According to GGA-PBEsol, TiTa3Si2 [Fmm2] ((001) plane strained biaxially by +1.5%) (remark: without LO-TO splitting) has a highest Γ-point phonon frequency of 419 cm-1.
At the PET-OMat-S+D3(BJ) (machine-learned potential) level, Ga7NP3As3 [R3m] (remark: without LO-TO splitting) shows a highest Γ-point phonon frequency of 569 cm-1.
According to GGA-PBEsol, W2GaP [P4mm] (remark: without LO-TO splitting) has a highest Γ-point phonon frequency of 311 cm-1.
According to PET-OMat-S (machine-learned potential), Y2Fe2CSi2 [C2/m] (remark: without LO-TO splitting) has a highest Γ-point phonon frequency of 865 cm-1.
According to PET-MAD-S 1.6+D3(BJ) (machine-learned potential), ordered In0.75Ga0.25Se0.75S0.25 [Cm] (at 2 GPa) (remark: without LO-TO splitting) has a highest Γ-point phonon frequency of 302 cm-1.
According to PET-OMAD-S (machine-learned potential), GaAl5PAs5 [P3m1] (remark: without LO-TO splitting) has a highest Γ-point phonon frequency of 427 cm-1.
In experiments on unstrained ZnTe (zinc blende, F-43m), the highest zone-centre phonon is 177 cm⁻¹ (single crystal, 300 K, off-resonance Raman). According to GGA-PBEsol, wurtzite ZnTe ((11-20) plane strained biaxially by +3%) (remark: without LO-TO splitting) has a highest Γ-point phonon frequency of 173 cm-1.
According to GGA-PBEsol, V5Ni [Cmmm] (at 3 GPa) (remark: without LO-TO splitting) has a highest Γ-point phonon frequency of 312 cm-1.
According to r2SCAN meta-GGA, Sc2AlN3 [I4/mmm] (+2.25% [001] uniaxial strain, lateral dimensions fixed) (remark: without LO-TO splitting) has a highest Γ-point phonon frequency of 704 cm-1.
At the r2SCAN meta-GGA level, L12 TiRh3 (uniaxial strain ∥ [001]: -3%) (remark: without LO-TO splitting) shows a highest Γ-point phonon frequency of 227 cm-1.
At the PET-MAD-S 1.6 (machine-learned potential) level, rock-salt TiC [Fm-3m] (-1.5% uniaxial strain along [001]) (remark: without LO-TO splitting) shows a highest Γ-point phonon frequency of 512 cm-1.
At the PET-OMat-S (machine-learned potential) level, VOs [Pm-3m] (remark: without LO-TO splitting) shows a highest Γ-point phonon frequency of 114 cm-1.
At the HSE06 hybrid DFT level, ordered Mg0.2Cd0.4Zn0.4O [R3m] ((10-10) plane strained biaxially by +2%, remaining dimensions unchanged) (remark: without LO-TO splitting) shows a highest Γ-point phonon frequency of 600 cm-1.
At the r2SCAN meta-GGA level, Pb2VO4 [I4/mmm] (remark: without LO-TO splitting) shows a highest Γ-point phonon frequency of 526 cm-1.
At the GGA-PBEsol level, alpha′-Ag3In [Pm-3m] (-1% uniaxial strain along [111]) (remark: doubtful: the k-mesh, or the interpolation on it, may be too coarse; without LO-TO splitting) shows a highest Γ-point phonon frequency of 159 cm-1.
According to r2SCAN meta-GGA, Sn5SSe2Te2 [R3m] (on the lattice of Ge5SSe2Te2) (remark: without LO-TO splitting) has a highest Γ-point phonon frequency of 217 cm-1.
According to HISS, CaMgAu2Sn [I-4m2] (lattice fixed to that of SrMgAu2Sn) (remark: without LO-TO splitting) has a highest Γ-point phonon frequency of 215 cm-1.
According to r2SCAN meta-GGA, TaMo6 [R-3m] ((0001) plane strained biaxially by -1%) (remark: without LO-TO splitting) has a highest Γ-point phonon frequency of 238 cm-1.
According to PET-OMat-S (machine-learned potential), InTiAl2Sb4 [I-4] (remark: without LO-TO splitting) has a highest Γ-point phonon frequency of 291 cm-1.
At the r2SCAN meta-GGA level, Ga3BP4 [Amm2] (remark: without LO-TO splitting) shows a highest Γ-point phonon frequency of 610 cm-1.
According to HSE06 hybrid DFT, Ni2STe [P-4m2] (on the lattice of Cu2STe) (remark: without LO-TO splitting) has a highest Γ-point phonon frequency of 303 cm-1.
According to HSE06 hybrid DFT, HgSbAs [P3m1] (remark: without LO-TO splitting) has a highest Γ-point phonon frequency of 208 cm-1.
At the GGA-PBEsol level, LiRuAs2O6 [R3] (remark: not the ground state; without LO-TO splitting) shows a highest Γ-point phonon frequency of 721 cm-1.
At the r2SCAN meta-GGA level, CaAg4P2 [Cmmm] ((001) plane strained biaxially by -0.8%) (remark: without LO-TO splitting) shows a highest Γ-point phonon frequency of 402 cm-1.
At the HSE06 hybrid DFT level, RuAl2 [Fddd] (remark: without LO-TO splitting) shows a highest Γ-point phonon frequency of 479 cm-1.
According to GGA-PBEsol, Co3Si [Pm-3m] ((111) plane strained biaxially by +1.5%, remaining dimensions unchanged) (remark: without LO-TO splitting) has a highest Γ-point phonon frequency of 334 cm-1.
According to PET-OMat-S (machine-learned potential), RuNi2Cu [P-6m2] ((11-20) plane strained biaxially by +1%) (remark: without LO-TO splitting) has a highest Γ-point phonon frequency of 262 cm-1.
At the GGA-PBEsol level, SrSnO3 [Cmcm] (-1.6% uniaxial strain along [100]) (remark: without LO-TO splitting) shows a highest Γ-point phonon frequency of 657 cm-1.
According to PET-OMAD-S (machine-learned potential), Zn3Hg3Se5Te [P3m1] (remark: without LO-TO splitting) has a highest Γ-point phonon frequency of 223 cm-1.
At the SevenNet-l3i5 (machine-learned potential) level, Cs2TaOBrF4 [I4mm] (remark: without LO-TO splitting) shows a highest Γ-point phonon frequency of 896 cm-1.
According to HSE06 hybrid DFT, CdIn2O4 [P-42m] (remark: without LO-TO splitting) has a highest Γ-point phonon frequency of 628 cm-1.
According to HSE06 hybrid DFT, HfFeIrTl [F-43m] (remark: without LO-TO splitting) has a highest Γ-point phonon frequency of 215 cm-1.